Computed values

Compound & Space group & System & Theory & Result & measured \\
\hline
V$_{2}$MoCr & F$\bar{4}$3m, #216 & - & HSE12s & lowest optical phonon at the zone centre (negative if imaginary) 247.9 cm⁻¹ & - \\
SnIn$_2$Si$_3$O$_{11}$ & P1 & - & r²SCAN+D3(BJ) & lowest optical phonon at the zone centre (negative if imaginary) 82.99 cm⁻¹ & - \\
ordered AlP$_{0.75}$As$_{0.25}$ & P$\bar{4}$m2 & +2% biaxial strain parallel to (001), zero out-of-plane strain & GFN1-xTB (tight binding) & energy relative to the unstrained cell 7.825 meV/atom; mean in-plane stress, positive in tension 2.701 GPa & - \\
InTe & P$\bar{6}$m2 & - & PET-OMAD-S+D3(BJ) (machine-learned potential) & volume 33 Å³ per atom & InTe (Fm-3m): volume 29.22 Å³/atom (diffraction) \\